{"formula": "ordered Mg0.5Cd0.5Te", "sg": "Pmc2_1", "xc": "DFT (PBEsol)", "calculated band gap [eV]": 1.5}
{"formula": "SrMnSnSb", "sg": "Cmcm", "xc": "HSE06 hybrid DFT", "calculated band gap [eV]": 0.0}
{"formula": "Cs3AuBr2", "sg": "I4/mmm", "case": "on the lattice of Cs3AuI2", "xc": "HSE06 hybrid DFT", "calculated band gap [eV]": 3.4}
{"formula": "AlGa2Mn3", "sg": "Cmmm", "case": "strained +4.5% in shear between [010] and [001]", "xc": "PBEsol+SOC", "calculated band gap [eV]": 0.0}
{"formula": "VLiNaKTe4", "sg": "I-4", "xc": "r²SCANh", "calculated band gap [eV]": 1.2}
{"formula": "ordered ScTe0.5Se1.5", "sg": "P1", "xc": "HSE06 hybrid DFT", "calculated band gap [eV]": 0.7}
{"formula": "CoCeSi3", "sg": "Fmm2", "xc": "DFT (PBEsol)", "calculated band gap [eV]": 0.0, "measured": "CoCeSi3 (BaNiSn3 type, I4mm): band gap = 0 eV (a metal, no gap)"}
{"formula": "Sc2InAlN4", "sg": "Pm", "xc": "HSE06 hybrid DFT", "calculated band gap [eV]": 3.0}
{"formula": "InCuRh2B", "sg": "P4/mmm", "xc": "HSE06 hybrid DFT", "calculated band gap [eV]": 0.0}
{"formula": "ordered W0.75Mo0.25Se2", "sg": "P-6m2", "xc": "DFT-LDA", "calculated band gap [eV]": 0.8}
{"formula": "IrRhCu2", "sg": "P4mm", "xc": "DFT (PBEsol)", "calculated band gap [eV]": 0.0}
{"formula": "GaCdRbBr6", "sg": "P312", "xc": "HSE06 hybrid DFT", "calculated band gap [eV]": 3.6}
{"formula": "AuV2C", "sg": "R-3m", "xc": "r2SCAN meta-GGA", "calculated band gap [eV]": 0.0}
{"formula": "Au2CuAl3", "sg": "P-3m1", "xc": "DFT-LDA", "calculated band gap [eV]": 0.0}
{"formula": "BaS3", "sg": "P-421m", "case": "+1.5% biaxial strain in the (001) plane", "xc": "revPBE0", "calculated band gap [eV]": 3.2, "measured": "BaS3 (P-421m): optical gap = 2.6 eV (give or take 0.1, at room temperature, from a Tauc plot of transmittance, on a polycrystalline film)"}
{"formula": "Bi2CaO6", "sg": "P-31m", "case": "+1% (0001) biaxial strain", "xc": "rVV10", "calculated band gap [eV]": 1.1}
{"formula": "Cd2BeS2Se", "sg": "Imm2", "xc": "GLLB-SC", "calculated band gap [eV]": 2.4}
{"formula": "Al3N2P", "sg": "Imm2", "case": "-1.6% biaxial strain in the (001) plane", "xc": "DFT-LDA", "calculated band gap [eV]": 0.0}
{"formula": "ZrS2Br2", "sg": "C2/m", "case": "+1% (001) biaxial strain", "xc": "PBE0-1/3", "calculated band gap [eV]": 3.7}
{"formula": "NbVP2", "sg": "Pmc2_1", "case": "at the lattice parameters of VWP2", "xc": "r²SCAN+SOC", "calculated band gap [eV]": 0.0}
{"formula": "alpha-tin", "sg": "Fd-3m", "case": "-3% uniaxial strain parallel to [110]", "xc": "DFT-LDA", "calculated band gap [eV]": 0.0, "measured": "unstrained Sn (α, Fd-3m): band gap = 0.0 eV (300 K)"}
{"formula": "ordered Ba0.5Sr0.5ScTe3", "sg": "Cm", "xc": "optB88-vdW", "calculated band gap [eV]": 1.0}
{"formula": "ordered Mg0.4Zn0.6S0.2Se0.8", "sg": "R3m", "xc": "r²SCAN+D3(BJ)", "calculated band gap [eV]": 2.2}
{"formula": "Ta2CN", "sg": "P3m1", "case": "-2% (0001) biaxial strain", "xc": "DFT (PBEsol)", "calculated band gap [eV]": 0.0}